First-principles data

We ran r²SCAN on monoclinic titanium niobium carbide (TiNb$_{5}$C$_{4}$) in C2/m and found that its cell volume per atom is 13 A^3/atom.
We ran r²SCAN on SnTaSe2 in P-6m2 and found that its cell volume per atom is 24 A^3/atom.
Experiment gives BaZr(BO3)2 (R3c) a volume of 13.07 Å³/atom (diffraction). We ran HSE06 on rhombohedral barium zirconium borate in R$\bar{3}$c and found that its cell volume per atom is 13 A^3/atom.
Measurements on Bi12TiO20 (I23) find a volume of 16.09 Å³/atom (293 K, diffraction). We ran r²SCAN on Bi12TiO20 in I23 and found that its cell volume per atom is 16 A^3/atom.